RbGaO2 (Fd-3m), -1% (001) biaxial strain by DFT (PBEsol) -> volume 18.2 Å3/atom
Ir2Sb (Fm-3m) by DFT (PBE) -> volume 18.7 Å3/atom
ordered Zr0.5Hf0.5Si0.5Ge0.5 (Pmm2) by PW91 (remark: doubtful: it includes the strain energy of another functional's geometry) -> ΔH_f -0.50 eV per atom
H4NF (P63mc) by DFT (PBE) -> volume 10.4 Å3/atom [experiment: volume 10.17 Å³/atom (diffraction)]
HfPtS2Se2, sheet, +0.8% biaxial strain in its plane by DFT-LDA (remark: doubtful) -> IP 6.02 eV
disodium tungstate (Fd-3m) by DFT (r2SCAN) -> calculated minimum direct band gap 5.471 eV
cubic BZO (Pm-3m), -2.25% (001) biaxial strain by GLLB-SC -> calculated minimum direct band gap 6.278 eV [experiment: unstrained BaZrO3 (cubic perovskite, Pm-3m): smallest direct gap 4.86 eV (UV-visible transmittance)]
chalcopyrite copper gallium disulfide by rSCAN -> average electron effective mass 0.16 m₀ [experiment: electron mass 0.13 m_e (phase-shift-difference)]
Ca3In (Fm-3m), +2% biaxial strain in the (001) plane by DFT (r2SCAN) -> electronic DOS in a window of about ±0.2 eV centered on the Fermi energy 0.674 states/eV per atom, average band velocity magnitude at E_F 4.206 10⁵ m/s, ΔE vs. the undeformed cell 2.349 meV/atom, mean biaxial stress (tension positive) 0.619 GPa
Sc3InN4 (R-3m), at 20 GPa by PW91 -> calculated band gap E_g 0.60 eV
Ga3NP2 (P3m1) by DFT (PBEsol) -> ΔH_f -0.25 eV per atom
Ba2SrTi2SnO9 (Cmmm) by MACE-MPA-0 (machine-learned potential) (remark: without LO-TO splitting) -> ω_max(Γ) 738 cm^-1